Computed values

PBEsol run on monoclinic Ge1 Pt1 Zr1 (space group P2_1/m, no. 11) finished: atomic volume = 17.2 Å3/atom; vs experiment: Ge1 Pt1 Zr1 (Pnma): volume 16.91 Å³/atom (295 K, diffraction)
HSE06 run on monoclinic Ag2 Ge1 Hg1 S3 Te1 (space group Cm, no. 8), +3% biaxial strain parallel to (001) finished: atomic volume = 25.8 Å3/atom
BEEF-vdW run on trigonal Ga2 N2 Nb1 Zr3 (space group P3m1, no. 156) finished: atomic volume = 15.8 Å3/atom
PET-OMat-S (machine-learned potential) run on Cr3N (space group P6322), -1.5% biaxial strain in the (0001) plane finished: atomic volume = 9.9 Å3/atom
PBEsol run on trigonal Ca1 P2 Zn2 (space group P-3m1, no. 164) finished: atomic volume = 18.5 Å3/atom; vs experiment: volume 19.31 Å³/atom (diffraction)
vdW-DF2 run on cubic Cl1 Hg1 In1 (space group F-43m, no. 216) finished: atomic volume = 37.7 Å3/atom
PBEsol run on orthorhombic Cu2 O3 Sn1 (space group Imm2, no. 44) finished: atomic volume = 12.8 Å3/atom
PET-OMat-S (machine-learned potential) run on orthorhombic Ag1 Cu1 Hf1 Ni1 (space group Pmmm, no. 47) finished: atomic volume = 15.4 Å3/atom
vdW-DF-cx run on monoclinic Ge1 Pt1 V1 (space group P2_1/m, no. 11) finished: atomic volume = 14.6 Å3/atom
GAM run on tetragonal Mg1 Pt2 Sn1 Sr1 (space group I-4m2, no. 119) finished: atomic volume = 23.7 Å3/atom
SevenNet-0 (machine-learned potential) run on orthorhombic Br3 Cl1 K2 Pd1 (space group Amm2, no. 38) finished: atomic volume = 34.6 Å3/atom
PBEsol run on orthorhombic Gd1 Ir3 Pt2 (space group Cmmm, no. 65) finished: atomic volume = 17.3 Å3/atom
PET-OMat-S (machine-learned potential) run on tetragonal K2 Se4 Ta1 Tl1 (space group I-42m, no. 121), -2.4% biaxial strain parallel to (001) finished: atomic volume = 32.2 Å3/atom
PBEsol run on monoclinic tungsten trioxide (space group P2_1/c, no. 14) finished: atomic volume = 13.7 Å3/atom; vs experiment: volume 13.24 Å³/atom (diffraction)
PBEsol run on Ag2GaAlS4 (space group I-4) finished: atomic volume = 20.8 Å3/atom
MACE-MPA-0 (machine-learned potential) run on rhombohedral ordered Cs0.5RbNa1.5As (space group R-3m, no. 166) finished: atomic volume = 40.5 Å3/atom
r2SCAN run on trigonal Ba1 Si2 Zn2 (space group P-3m1, no. 164) finished: atomic volume = 23.5 Å3/atom
r2SCAN+D3(BJ)-ATM run on orthorhombic Ir1 Nb1 Zr2 (space group Ama2, no. 40) finished: atomic volume = 18.6 Å3/atom
PET-OMAD-S (machine-learned potential) run on monoclinic Ca1 Cd2 Cs2 Se4 (space group C2/m, no. 12), -2% biaxial strain parallel to (010) finished: atomic volume = 30.0 Å3/atom
PBEsol run on WAs2 (space group P63/mmc) finished: atomic volume = 18.8 Å3/atom
r2SCAN-L run on MgTiPt6 (space group P4/mmm) finished: atomic volume = 15.4 Å3/atom
HSE06 run on Rb2VF4 (space group I4/mmm), +0.5% biaxial strain in the (001) plane finished: atomic volume = 17.6 Å3/atom
PBEsol run on Cd4SeSPo2 (space group I-4) finished: atomic volume = 31.4 Å3/atom
SCAN+rVV10 run on trigonal Al1 In1 O6 W1 (space group P-31c, no. 163), +2% biaxial strain parallel to (0001) finished: atomic volume = 11.1 Å3/atom
PET-MAD-S 1.6 (machine-learned potential) run on monoclinic Bi1 Na2 Se1 Te3 Y1 (space group Pm, no. 6) finished: atomic volume = 31.0 Å3/atom
SevenNet-l3i5 (machine-learned potential) run on monoclinic Pb1 Se2 Sr4 Te3 (space group Cm, no. 8) finished: atomic volume = 35.2 Å3/atom
HSE06 run on rock-salt hafnium carbide (space group Fm-3m, no. 225), +3% biaxial strain parallel to (111) finished: atomic volume = 13.1 Å3/atom
PET-OMAD-S (machine-learned potential) run on trigonal Cs1 H6 Ir1 Pb1 (space group P3m1, no. 156) finished: atomic volume = 15.4 Å3/atom
rMS-RPBEl run on Sr2AgAs (space group R-3m) finished: atomic volume = 36.2 Å3/atom
N12 run on rhombohedral ordered In0.6Ga0.4P0.8Sb0.2 (space group R3m, no. 160), -0.8% biaxial strain parallel to (0001) finished: atomic volume = 24.3 Å3/atom
r2SCAN run on hexagonal La1 Rh2 Zn3 (space group P6/mmm, no. 191) finished: atomic volume = 17.5 Å3/atom
r2SCAN run on cubic In1 Ni4 Sn7 (space group P-43m, no. 215) finished: atomic volume = 19.9 Å3/atom